Computed values

1. Cd2InGa3O8 in R-3m: r²SCAN lowest zone-centre optic mode frequency (negative when imaginary) 113.1 1/cm, κ$_{l}$,avg (300 K) 11.46 W/m-K, basal-plane (⊥ c) lattice thermal conductivity at T = 300 K 10.07 W/m-K, lattice thermal conductivity in the c direction at 300 K 14.23 W/m-K, mean κ$_{lat}$ of the monoisotopic crystal at T = 300 K 11.60 W/m-K
2. RbHg$_{4}$P$_{2}$Bi in R-3m: optB86b-vdW (remark: doubtful: it includes the strain energy of another functional's geometry) E$_{f}$ 0.00 eV/atom
3. TiPdCuAu in I-4m2: r²SCAN density ρ 11.63 g/cc, average nearest-neighbour interatomic distance 2.711 Å, unit-cell edge length a 3.834 Å, cell parameter along the c axis 8.059 Å, Cu-site bond length averaged over the 12 nearest neighbours 2.758 Å
4. Sc$_{3}$GeO in Pm-3m: MACE-MPA-0 (machine-learned potential) volume per atom 17.1 Å3/atom
5. TiMoGe$_{2}$Si$_{2}$ in Amm2: r2SCAN+SOC DOS near E$_{F}$ (about ±0.2 eV) 0.391 states/eV per atom
6. TiRh$_{2}$In in P4/mmm: LDA DOS near E$_{F}$ (about ±0.2 eV) 0.705 states/eV per atom, avg. Fermi velocity v$_{F}$ 2.931 10⁵ m/s
7. fergusonite LaNbO4 in C2/c, -2.4% biaxial strain in the (001) plane: r²SCAN calculated energy band gap 4.12 eV [measured: LaNbO4 (C2/c): optical gap = 4.35 eV (from a fit that allows for excitons, at an unstated temperature, by diffuse reflectance, on a powder)]
8. ScNiRhSi$_{2}$ in I-4m2: rSCAN E$_{f}$ -0.92 eV/atom